{"formula": "NaSr₂TlCl₆", "sg": "R3", "xc": "r2SCAN", "a [angstrom]": 7.474, "c-axis length [angstrom]": 19.62, "crystal density [g/cm³]": 3.230, "avg. NN distance r_NN [angstrom]": 2.889}
{"formula": "AuCu I", "xc": "r2SCAN", "a [angstrom]": 2.808, "c-axis length [angstrom]": 3.687, "crystal density [g/cm³]": 14.88, "avg. NN distance r_NN [angstrom]": 2.709, "measured": "a = 2.8, c = 3.67 Å (X-ray diffraction); AuCu (tetra-auricupride, P4/mmm): density 15.03 g/cm³"}
{"formula": "Cd₂As₂O₇ (cadmium pyroarsenate)", "sg": "C2/c", "xc": "r2SCAN", "remark": "doubtful: two programs disagree under PBEsol", "a [angstrom]": 6.991}
{"formula": "WO₂F₂ (tungsten difluoride dioxide)", "sg": "Cmcm", "xc": "r2SCAN+rVV10", "a [angstrom]": 5.440, "b lattice parameter [angstrom]": 5.481, "c-axis length [angstrom]": 8.343, "crystal density [g/cm³]": 6.777}
{"formula": "HfZrSe₃Te", "sg": "P3m1", "xc": "r2SCAN+rVV10", "a [angstrom]": 3.814, "c-axis length [angstrom]": 12.75, "crystal density [g/cm³]": 6.560, "avg. NN distance r_NN [angstrom]": 2.714}
{"formula": "MgZrIrCo", "sg": "F-43m", "xc": "r2SCAN", "a [angstrom]": 6.279, "crystal density [g/cm³]": 9.840, "avg. NN distance r_NN [angstrom]": 2.719}
{"formula": "Be₃Zn₃S₅Se", "sg": "P3m1", "case": "-2% biaxial strain in the (0001) plane", "xc": "r2SCAN", "a [angstrom]": 3.584, "c-axis length [angstrom]": 18.29, "crystal density [g/cm³]": 3.775, "avg. NN distance r_NN [angstrom]": 2.186, "shortest bond length from Zn to its first coordination sphere [angstrom]": 2.269, "longest Zn–neighbour distance in the first coordination sphere [angstrom]": 2.349}
{"formula": "BaPt3", "sg": "R-3m", "xc": "r2SCAN", "a [angstrom]": 4.576, "c-axis length [angstrom]": 16.29, "crystal density [g/cm³]": 12.19, "avg. NN distance r_NN [angstrom]": 2.732, "shortest bond length from Pt to its first coordination sphere [angstrom]": 2.654, "longest Pt–neighbour distance in the first coordination sphere [angstrom]": 2.967}
{"formula": "C15 TaV₂", "sg": "Fd-3m", "case": "+0.8% biaxial strain in the (111) plane", "xc": "r2SCAN", "a [angstrom]": 7.110, "crystal density [g/cm³]": 10.46, "avg. NN distance r_NN [angstrom]": 2.638, "shortest bond length from Ta to its first coordination sphere [angstrom]": 2.920, "longest Ta–neighbour distance in the first coordination sphere [angstrom]": 3.091, "out-of-plane strain normal to (111) [%]": -1.228, "measured": "unstrained TaV2 (MgCu2 type, Fd-3m): a = 7.16 Å (neutron diffraction)"}
{"formula": "kesterite-type Cu₂ZnGeTe₄", "xc": "r2SCAN", "a [angstrom]": 6.022, "c-axis length [angstrom]": 11.99, "crystal density [g/cm³]": 5.921, "avg. NN distance r_NN [angstrom]": 2.580, "measured": "Cu2ZnGeTe4 (stannite, I-42m): density 6.067 g/cm³ (300 K, X-ray)"}
{"formula": "1T-tantalum diselenide", "sg": "P-3m1", "case": "+0.8% uniaxial strain along [11-20]", "xc": "r2SCAN+D3(BJ)", "a [angstrom]": 3.485, "c-axis length [angstrom]": 6.269, "crystal density [g/cm³]": 8.495, "avg. NN distance r_NN [angstrom]": 2.589, "shortest bond length from Ta to its first coordination sphere [angstrom]": 2.589, "longest Ta–neighbour distance in the first coordination sphere [angstrom]": 2.594, "measured": "unstrained TaSe2 (1T, P-3m1): a = 3.477, c = 6.272 Å, density 8.569 g/cm³"}
{"formula": "ZrAuGa₂", "sg": "P4/mmm", "case": "at 1.5 GPa", "xc": "r2SCAN", "a [angstrom]": 4.183, "c-axis length [angstrom]": 3.944, "crystal density [g/cm³]": 10.29, "avg. NN distance r_NN [angstrom]": 2.875, "average distance from the Au site to its 12 nearest neighbors [angstrom]": 2.902}
{"formula": "Ga3AlP2Sb2", "sg": "P3m1", "xc": "r2SCAN", "a [angstrom]": 4.089, "c-axis length [angstrom]": 13.50, "crystal density [g/cm³]": 4.602, "avg. NN distance r_NN [angstrom]": 2.462}
{"formula": "Cs₂NiF₆ (cesium hexafluoronickelate(IV))", "sg": "Fm-3m", "xc": "r2SCAN", "a [angstrom]": 8.875, "crystal density [g/cm³]": 4.167, "avg. NN distance r_NN [angstrom]": 2.095, "measured": "a = 8.92 Å (cubic)"}
{"formula": "SrZn2GeSi", "sg": "Fmm2", "xc": "r2SCAN", "a [angstrom]": 6.159, "b lattice parameter [angstrom]": 6.167, "c-axis length [angstrom]": 10.31, "crystal density [g/cm³]": 5.411, "avg. NN distance r_NN [angstrom]": 2.656, "mean Zn–neighbor distance (4 nearest neighbors) [angstrom]": 2.564}
{"formula": "Cs₂Ag₂TiS₄", "sg": "C222", "xc": "r2SCAN", "a [angstrom]": 6.078, "b lattice parameter [angstrom]": 13.88, "c-axis length [angstrom]": 6.045, "crystal density [g/cm³]": 4.283, "avg. NN distance r_NN [angstrom]": 2.631, "mean Ag–neighbor distance (4 nearest neighbors) [angstrom]": 2.562}
{"formula": "MgHfNi₂", "sg": "Immm", "xc": "r2SCAN", "a [angstrom]": 4.363, "b lattice parameter [angstrom]": 4.364, "c-axis length [angstrom]": 6.152, "crystal density [g/cm³]": 9.080, "avg. NN distance r_NN [angstrom]": 2.669, "mean Hf–neighbor distance (8 nearest neighbors) [angstrom]": 2.669}
{"formula": "Pb3Bi2Se6", "sg": "R-3m", "xc": "r2SCAN+rVV10", "a [angstrom]": 4.243, "c-axis length [angstrom]": 61.27, "crystal density [g/cm³]": 7.893, "avg. NN distance r_NN [angstrom]": 2.979}
{"formula": "Ti3RuCd2", "sg": "P4/mmm", "xc": "PBEsol", "a [angstrom]": 3.052, "c-axis length [angstrom]": 10.80, "crystal density [g/cm³]": 7.751, "avg. NN distance r_NN [angstrom]": 2.757, "mean Cd–neighbor distance (8 nearest neighbors) [angstrom]": 2.913}
{"formula": "La2Zn2AsSbO2", "sg": "P4mm", "xc": "HSE06", "a [angstrom]": 4.161, "c-axis length [angstrom]": 9.382, "crystal density [g/cm³]": 6.515, "avg. NN distance r_NN [angstrom]": 2.503, "shortest bond length from Sb to its first coordination sphere [angstrom]": 2.710, "longest Sb–neighbour distance in the first coordination sphere [angstrom]": 2.710}
{"formula": "Mg₂SeTe", "sg": "P4/mmm", "xc": "r2SCAN", "a [angstrom]": 4.057, "c-axis length [angstrom]": 5.718, "crystal density [g/cm³]": 4.502, "avg. NN distance r_NN [angstrom]": 2.859}
{"formula": "Hf₂TiZr₆Ag₃", "sg": "Cmmm", "case": "-1.5% biaxial strain in the (001) plane", "xc": "r2SCAN", "a [angstrom]": 4.387, "b lattice parameter [angstrom]": 13.18, "c-axis length [angstrom]": 8.591, "crystal density [g/cm³]": 8.529, "avg. NN distance r_NN [angstrom]": 3.049, "shortest bond length from Ti to its first coordination sphere [angstrom]": 3.079}
{"formula": "β-arsenic telluride", "case": "-3% uniaxial strain along [0001]", "xc": "r2SCAN+D3(BJ)", "a [angstrom]": 4.070, "c-axis length [angstrom]": 28.80, "crystal density [g/cm³]": 6.422, "avg. NN distance r_NN [angstrom]": 2.857, "shortest bond length from As to its first coordination sphere [angstrom]": 2.829, "longest As–neighbour distance in the first coordination sphere [angstrom]": 2.969, "measured": "unstrained As2Te3 (R-3m): a = 4.047, c = 29.492 Å (300 K, powder diffraction); unstrained As2Te3 (monoclinic, C2/m): density 6.25 g/cm³"}
{"formula": "Al₃InAs₄", "sg": "P-43m", "xc": "r2SCAN", "a [angstrom]": 5.780, "crystal density [g/cm³]": 4.261, "avg. NN distance r_NN [angstrom]": 2.487, "shortest bond length from Al to its first coordination sphere [angstrom]": 2.470, "longest Al–neighbour distance in the first coordination sphere [angstrom]": 2.470}